We ran PBEsol on CaP₆ (Pm3̄m) and found that its heat of formation is 0.59 eV atom⁻¹. When a sheet of Al2SeS is calculated with LDA, the calculated minimum vertical band gap is 2.608 eV. We ran EAM (force field) on Ni₂Pd₃PtFe₂ (Amm2) (uniaxial strain ε = +2.4% along [010]) and found that its average volume per atom is 13.1 Å³/atom. When Ag₅Li₃O₄ (C2/m) (fixed In₃Ag₅O₄ cell) is calculated with HSE06, the calculated bandgap energy is 1.67 eV. When Cd2Zn2S3Se (P3m1) is calculated with Stillinger-Weber (force field), the bulk modulus B_0 is 74 GPa. When beta-cobalt metal (FM) is calculated with WC, the net magnetic moment μ is 1.64 μ_B/atom. In the lab, Co (close-packed cubic, Fm-3m) shows a saturation moment per atom of 1.7 μB. When rock-salt rubidium chloride ((001) biaxial strain, ε = +1.5%) is calculated with PBEsol, the ε(0) is 5.7. Experiment gives unstrained RbCl (NaCl type, Fm-3m) a static permittivity of 5.2. We ran HSE06 on TiZrSn₂O₆ (P4mm) (at 8 GPa) (remark: doubtful: the step to a band edge, which was taken from another method's bands, may not hold here) and found that its calculated minimum vertical band gap is 3.465 eV. We ran GW (G₀W₀@PBE) on ordered MoSe₁.₇₅Te₀.₂₅ (Pm) and found that its calculated bandgap energy is 0.95 eV. We ran rev-vdW-DF2 on ZrSe3 (P21/m) (+1.5% uniaxial strain along [100]) and found that its calculated minimum vertical band gap is 0.468 eV. When gallium monoselenide (P6̄m2) is calculated with LDA, the average volume per atom is 23.5 Å³/atom. Experiment gives it a volume of 24.14 Å³/atom (diffraction). When CoAgCaAs₂ (I4̄m2) ((001) biaxial strain, ε = -1.5%) is calculated with AM05, the calculated bandgap energy is 0.00 eV.